When NaCl-type InTe (at p = 0.5 GPa) is calculated with r2SCAN meta-GGA, the length of lattice vector a is 6.209 Å, the theoretical density is 6.726 g/cc, the ⟨dNN⟩ is 3.105 Å, the shortest Te–neighbor distance in the first coordination shell is 3.105 Å, the d_max from Te to its first coordination shell is 3.105 Å and the relative change in volume ΔV/V0 is -1.079 %. As measured, InTe (Fm-3m) at ambient pressure has a = 6.177 Å (298 K). As measured, InTe (tetragonal, I4/mcm) at ambient pressure has a density of 6.29 g/cm³.
When Zn7CdO8 (Amm2, #38) is calculated with r2SCAN meta-GGA, the average volume per atom is 12.3 Å³ per atom.
When Ga5InP3Sb3 (Cm, #8) (keeping the InGa5As3Sb3 lattice) is calculated with rSCAN, the theoretical Eg is 0.00 eV.
When Ti5HfC3N3 (Cm, #8) (under biaxial strain of +1.2% in the (100) plane) is calculated with DFT (PBEsol), the mean density of states in a window of roughly ±0.4 eV centred on EF is 0.306 states/eV per atom, the strain energy per atom is 5.645 meV per atom and the mean in-plane stress σ∥ (positive = tensile) is 7.439 GPa.
We ran PBE+D3(BJ) on Al5P2As3 (R3m, #160) (remark: without LO-TO splitting) and found that its highest-frequency Γ mode without LO–TO splitting is 460 cm^-1.
We ran MACE-MPA-0 (machine-learned potential) on PdPt3Si4 (Amm2) (remark: without LO-TO splitting) and found that its highest-frequency Γ mode without LO–TO splitting is 366 cm^-1.
We ran DFT (PBEsol) on LiCaSi (P4/nmm, #129) and found that its average volume per atom is 21.5 Å³ per atom.
When TiSi2O6 (C222) (-0.8% uniaxial strain along [010]) is calculated with DFT (PBE), the length of lattice vector a is 5.184 Å, the cell parameter along the b axis is 9.419 Å, the c-axis length is 5.880 Å, the theoretical density is 2.314 g/cc, the ⟨dNN⟩ is 1.649 Å and the shortest Ti–neighbor distance in the first coordination shell is 1.813 Å.
We ran DFT (PBEsol) on PbInO2 (P4/mmm, #123) and found that its mean density of states in a window of roughly ±0.2 eV centred on EF is 0.310 states/eV per atom and its average electron speed at the Fermi level is 5.024 10⁵ m/s.
We ran SevenNet-0 (machine-learned potential) on WCeCa2S6 (P4/mmm, #123) (remark: without LO-TO splitting) and found that its highest-frequency Γ mode without LO–TO splitting is 382 cm^-1.
We ran PET-OMat-S (machine-learned potential) on Zr3S4Se2 (P-3m1, #164) (remark: doubtful: it includes the strain energy of another functional's geometry) and found that its formation energy is -1.47 eV per atom.
We ran HSE06@PBE on Sn2LuKO6 (Amm2, #38) (at p = 1.5 GPa) and found that its theoretical Eg (direct) is 4.100 eV.